Computed values

We ran LDA on IrAl in Pm-3m, no. 221 (on the lattice of NiAl) (remark: without LO-TO splitting) and found that its top zone-centre optical mode is 400 cm⁻¹.

We ran SevenNet-0+D3(BJ) (machine-learned potential) on BaSr2MgSn2O8 in P-3m1, no. 164 (remark: without LO-TO splitting) and found that its top zone-centre optical mode is 744 cm⁻¹.

We ran PET-OMat-S (machine-learned potential) on ordered Si0.5Ge0.25Sn0.25 in P-4m2, no. 115 (+2.4% biaxial strain in the (001) plane, other dimensions held) (remark: without LO-TO splitting) and found that its top zone-centre optical mode is 346 cm⁻¹.

When ordered Sc0.5In0.5N in R-3m, no. 166 (-2.4% biaxial strain in the (0001) plane) is calculated with PBEsol (remark: without LO-TO splitting), the top zone-centre optical mode is 610 cm⁻¹.

We ran r2SCAN on w-boron nitride (+3% biaxial strain in the (0001) plane, other dimensions held) (remark: without LO-TO splitting) and found that its top zone-centre optical mode is 1106 cm⁻¹. As measured, unstrained BN (hexagonal, AA' stacking, P63/mmc) has a highest zone-centre phonon of 1367 cm⁻¹ (infrared spectroscopy).

We ran PET-OMat-S (machine-learned potential) on ZrVN2 in Pmmn, no. 59 (remark: without LO-TO splitting) and found that its top zone-centre optical mode is 555 cm⁻¹.

We ran LDA on Mg2SnSiN4 in I-4 (+1.5% uniaxial strain along [100], other dimensions held) (remark: without LO-TO splitting) and found that its top zone-centre optical mode is 771 cm⁻¹.

We ran r2SCAN on AuAlS2 in P-3m1, no. 164 (remark: without LO-TO splitting) and found that its top zone-centre optical mode is 398 cm⁻¹.

When ordered GaP0.5As0.5 in P3m1, no. 156 (at 4.5 GPa) is calculated with PBE+D3(BJ) (remark: without LO-TO splitting), the top zone-centre optical mode is 381 cm⁻¹.

When tantalum phosphide (TaP) in I41md, no. 109 is calculated with PBE (remark: without LO-TO splitting), the top zone-centre optical mode is 403 cm⁻¹. When it is measured, the highest zone-centre phonon is 411 cm⁻¹ (single crystal, Raman at room temperature).

We ran PBEsol on 4H-silicon carbide in P63mc, no. 186 (-3.6% biaxial strain in the (0001) plane, other dimensions held) (remark: without LO-TO splitting) and found that its top zone-centre optical mode is 962 cm⁻¹. In experiments on unstrained SiC (3C (zinc blende), F-43m), the highest zone-centre phonon is 797.5 cm⁻¹ (292 K, FTIR reflectance).

We ran MACE-MPA-0 (machine-learned potential) on Fe3Ni5Zn2 in P4/mmm, no. 123 (remark: without LO-TO splitting) and found that its top zone-centre optical mode is 236 cm⁻¹.

We ran r2SCAN on TiMg in Pm-3m, no. 221 (remark: without LO-TO splitting) and found that its top zone-centre optical mode is 292 cm⁻¹.

When In3GaSe4 in P3m1 (+1% uniaxial strain along [0001], other dimensions held) is calculated with PBE+D3(BJ) (remark: without LO-TO splitting), the top zone-centre optical mode is 256 cm⁻¹.

We ran SevenNet-l3i5 (machine-learned potential) on HfVNi2 in P4/mmm (remark: without LO-TO splitting) and found that its top zone-centre optical mode is 312 cm⁻¹.

When TlSrLaWO6 in F-43m, no. 216 is calculated with PBE (remark: without LO-TO splitting), the top zone-centre optical mode is 831 cm⁻¹.